Compound & Symmetry & System & Theory & Remark & Cell volume per atom [Å3/atom] & observed \\
\hline
Mn$_{3}$Fe & Pm$\bar{3}$m & - & r2SCAN+rVV10 & - & 10.2 & - \\
CuAgGa$_{2}$Se$_{4}$ & I$\bar{4}$ & - & MS1 & - & 23.5 & - \\
Li2YScSeS3 & Pm & - & r2SCAN meta-GGA & - & 19.9 & - \\
Cu2HgO3 & R-3m & - & HSE06 hybrid DFT & - & 11.7 & - \\
HfTiNb$_{8}$ & Cmmm & under biaxial strain of +4.5% in the (010) plane & GGA-PBEsol & - & 18.2 & - \\
TaGeAs & P3$_{2}$12 & - & OFR2 & - & 16.2 & - \\
TlCu$_{3}$O$_{2}$ & P2 & 10 GPa & r2SCAN meta-GGA & - & 13.1 & - \\
Mn5Os & Cmmm & - & r2SCAN meta-GGA & doubtful: it relaxed to a cell whose proportions differ from the given one's by over 8% & 13.4 & - \\
Hf$_{2}$Ti$_{2}$O & P4/mmm & - & BEEF-vdW & - & 16.3 & - \\
Mg$_{2}$SeTe & R3m & under biaxial strain of -1.2% in the (0001) plane & vdW-DF-cx & - & 30.2 & - \\
rock-salt sodium bromide & Fm$\bar{3}$m & - & PET-OMAD-S (machine-learned potential) & - & 26.1 & volume = 26.65 Å³/atom (305 K, diffraction) \\
BaZn2GaSn & I4mm & - & vdW-DF-cx & - & 23.2 & - \\
La3PbO2 & Fmmm & - & r2SCAN meta-GGA & - & 23.9 & - \\
Sc$_{2}$H$_{2}$ClBr$_{3}$ & P3m1 & - & HSE06+D3 & - & 19.1 & - \\
Nb2Pd & Fmmm & +0.5% biaxial strain in the (100) plane & HSE12s & - & 16.6 & - \\
SnSi$_{7}$ & P3m1 & under biaxial strain of +2.4% in the (0001) plane & MS-B86bl & - & 22.9 & - \\